DFT results

HISS run on stannous sulfide (SnS) in #87, (100) face, slab thickness = 16.6 Å finished: theoretical smallest direct gap = 2.345 eV [experimental value: bulk SnS (orthorhombic puckered-layer (Pmcn), Pnma): smallest direct gap 1.28 eV (300 K, polarized reflection/transmission)]
PBEsol+DMFT run on (101) BaSr2Fe2O6 surface in #139, slab thickness = 11.3 Å (remark: not the ground state) finished: theoretical band gap = 2.06 eV
r2SCAN run on silver nickel oxide (AgNiO2) in #12, (100) face, slab thickness = 15.6 Å finished: largest spin moment on one atom = 0.827 μB
LDA run on Cs2Sb in #62, neutral Cs vacancy (VCs) (11-fold site), simulation box of 48 atoms (remark: doubtful: the moment doesn't fit the electron count, so bands are partly filled on this k-mesh) finished: theoretical gap between filled and empty levels = 0.000 eV